{"compound": "CdK4P2", "space_group": "#166", "method": "HSEsol", "calculated bandgap energy [eV]": 1.47}
{"compound": "Al11W2Ti3", "space_group": "#99", "method": "RPBE", "calculated bandgap energy [eV]": 0.00}
{"compound": "BAl3As4", "space_group": "#38", "method": "HSE06@PBE", "calculated bandgap energy [eV]": 1.15}
{"compound": "LiBr", "system": "sheet", "method": "HSE06@PBE", "calculated bandgap energy [eV]": 6.46}
{"compound": "tetragonal bismuthyl bromide", "space_group": "#129", "method": "PBE+D3(BJ)", "calculated bandgap energy [eV]": 2.17, "measured": "band gap 2.87 eV"}
{"compound": "VTi3C2N2", "space_group": "#160", "system": "(0001) in-plane biaxial strain of -4.5%", "method": "PBEsol", "calculated bandgap energy [eV]": 0.00}
{"compound": "Al2PAs", "space_group": "#115", "method": "HSE06", "calculated bandgap energy [eV]": 2.08}
{"compound": "ZrSi2C2Sn", "space_group": "#44", "method": "PBEsol", "calculated bandgap energy [eV]": 0.00}
{"compound": "B2NP", "space_group": "P3m1", "method": "HSE06", "calculated bandgap energy [eV]": 1.20}
{"compound": "CdMg2PAs", "space_group": "#156", "system": "(0001) in-plane biaxial strain of +1.2%", "method": "r2SCAN+D4", "calculated bandgap energy [eV]": 0.96}
{"compound": "gamma-lithium metaaluminate", "method": "r2SCAN", "calculated bandgap energy [eV]": 5.50}
{"compound": "PbRu2SrO6", "space_group": "#123", "system": "under an applied pressure of 2 GPa", "method": "HSEsol", "calculated bandgap energy [eV]": 0.00}
{"compound": "PbScY", "space_group": "#139", "system": "(001) in-plane biaxial strain of -0.75%", "method": "PBE", "calculated bandgap energy [eV]": 0.00}
{"compound": "AlInAsP", "space_group": "#25", "system": "uniaxial ε_[100] = +2%, ε⊥ = 0", "method": "PBE0@PBE", "calculated bandgap energy [eV]": 2.18}
{"compound": "Ti2PbSrO6", "space_group": "#99", "system": "under an applied pressure of 7.5 GPa", "method": "r2SCAN", "calculated bandgap energy [eV]": 1.89, "measured": "Pb0.5Sr0.5TiO3 (alloy): optical gap 3.55 eV (film)"}
{"compound": "hexagonal tantalum diboride", "system": "under an applied pressure of 2 GPa", "method": "PBEsol", "calculated bandgap energy [eV]": 0.00, "measured": "TaB2 (P6/mmm) at ambient pressure: band gap 0 eV (metallic, no gap)"}
{"compound": "Ta2LiRbO6", "space_group": "#225", "system": "under an applied pressure of 2.5 GPa", "method": "HSE06@PBE", "calculated bandgap energy [eV]": 4.02}
{"compound": "Li3TaO4 (trilithium tantalate)", "space_group": "#139", "method": "PBE", "calculated bandgap energy [eV]": 1.54, "measured": "Li3TaO4 (alloy, Fm-3m): band gap 4.65 eV"}
{"compound": "Hf2SrPbO6", "space_group": "#99", "method": "HSE06", "calculated bandgap energy [eV]": 4.44}
{"compound": "Pb2ZrTiO6 (lead zirconate titanate 50/50)", "space_group": "#99", "system": "(100) in-plane biaxial strain of -2.4%", "method": "PBEsol", "calculated bandgap energy [eV]": 1.66}
{"compound": "K5RbCl6", "space_group": "#12", "system": "(100) in-plane biaxial strain of +1.5%", "method": "PBEsol", "calculated bandgap energy [eV]": 4.96}
{"compound": "zircon-type bismuth orthovanadate", "system": "under an applied pressure of 9 GPa", "method": "PBEsol", "calculated bandgap energy [eV]": 2.15}
{"compound": "CsCl-type CdSc", "system": "under an applied pressure of 1 GPa", "method": "PW91", "calculated bandgap energy [eV]": 0.00}
{"compound": "AlGa2As3", "space_group": "#156", "system": "(0001) in-plane biaxial strain of +1.5%", "method": "WC", "calculated bandgap energy [eV]": 0.32}